Task: estimate the PBEsol+U result for K1 La1 O6 Ti2 [I-42m].
Answer: V/N 11.9 Å³ per atom

Q: What does DFT (r2SCAN) give for RePdAgIn [F-43m] (on the lattice of MnPdAgIn)?
A: The DOS at the Fermi level is 0.337 states/eV per atom, the Fermi-surface average of vF is 6.698 10⁵ m/s, the spin polarization near EF is 27.56 % and the largest on-site spin moment is 2.084 Bohr magnetons.

Task: estimate the MACE-MPA-0 (machine-learned potential) result for AuZn2Ga2 [Ccc2] (-1.5% biaxial strain in the (010) plane, other dimensions held) (remark: doubtful: it relaxed to a cell whose proportions differ from the given one's by over 8%).
Answer: energy difference ΔE with respect to the unstrained lattice 3.236 meV atom⁻¹ and average in-plane stress (tensile positive) -1.974 GPa

Task: estimate the MACE-MPA-0 (machine-learned potential) result for sphalerite ZnSe (remark: without LO-TO splitting).
Answer: highest optical phonon frequency at Γ 191 1/cm
Experiment gives ZnSe (F-43m) a highest zone-centre phonon of 207 cm⁻¹ (zincblende, Raman scattering).